Calculated properties

r2SCAN+D3(BJ)-ATM predicts that beta-Ga2O3 (-2% biaxial strain in the (001) plane) has a calculated E_gap of 3.21 eV. As measured, unstrained Ga2O3 (β, C2/m) has a band gap of 4.8 eV (298 K).
HISS gives Mg3STe2 (space group Imm2) a calculated E_gap of 3.23 eV.
LMBJ predicts that GaAl2N3 (space group R3) has a calculated E_gap of 4.56 eV. In experiments on GaAl2N3 (alloy, P63mc), the band gap is 4.87 eV (film, optical transmittance and reflectance).
WC predicts that MgGeN2 (space group R3m) has a calculated E_gap of 0.24 eV. Measurements on MgGeN2 (Pna21) find a band gap of 4.28 eV (film, optical transmittance).
sX-LDA gives Al4In2P3Sb3 (space group P3m1) (on the lattice of In2Ga4P3Sb3) a calculated E_gap of 0.67 eV.
AM05 gives Zn2SiO4 (space group Fd-3m) a calculated E_gap of 2.69 eV. In experiments on Zn2SiO4 (willemite, R-3), the band gap is 5.4 eV.
r2SCAN+SOC predicts that AlGa4AgSe8 (space group P-42m) has a calculated E_gap of 0.93 eV.
DD-r2SCANH predicts that zinc-blende GaN (space group F-43m) (+2.4% shear strain between [110] and [001]) has a calculated E_gap of 3.24 eV. Experimentally, unstrained GaN (cubic, F-43m) has a band gap of 3.23 eV (300 K).
AM05 gives LiRhS2 (space group P-3m1) a calculated E_gap of 0.76 eV.
r²SCAN predicts that SrAu2As2 (space group I4/mmm) has a calculated E_gap of 0.00 eV.
revPBE0 predicts that ZnGa2SnN4 (space group I-4) has a calculated E_gap of 2.62 eV.
GGA-PBEsol predicts that Co2SbAsS2 (space group P2_1) has a calculated E_gap of 0.44 eV.
PBEsol+DMFT gives C54-TiSi2 (-2.4% uniaxial strain along [100]) a calculated E_gap of 0.00 eV. In the lab, unstrained TiSi2 (face-centred orthorhombic, Fddd) shows a band gap of 0 eV (a metal, no gap).
SOGGA predicts that Al2ZnW (space group I-4m2) (-1% biaxial strain in the (001) plane) has a calculated E_gap of 0.00 eV.
HSE gives Sr2LaTaO6 (space group C2/m) a calculated E_gap of 5.16 eV.
HSE predicts that Al4GaN2P3 (space group I-4m2) has a calculated E_gap of 0.58 eV.
GGA-PBEsol predicts that AuPt (space group Pmma) has a calculated E_gap of 0.00 eV. As measured, Au0.5Pt0.5 (alloy) has a band gap of 0 eV (metallic, no gap).
evGW0@r2SCAN predicts that ordered NaLiZnSe0.5S1.5 (space group Cm) has a calculated E_gap of 3.40 eV.
HISS gives TlSbTe2 (space group R3m) a calculated E_gap of 0.68 eV.
HSE gives Si2Ge3C (space group Imm2) (remark: doubtful) a calculated E_gap of 0.26 eV.
PBE0 gives SnPdYLi (space group F-43m) a calculated E_gap of 1.14 eV.
DFT-LDA gives In3As2Sb (space group P6_3mc) a calculated E_gap of 0.00 eV.
SG4 predicts that W2InCsO8 (space group P-3m1) has a calculated E_gap of 4.76 eV.
HISS gives Mg4S2SeTe (space group Cm) a calculated E_gap of 3.26 eV.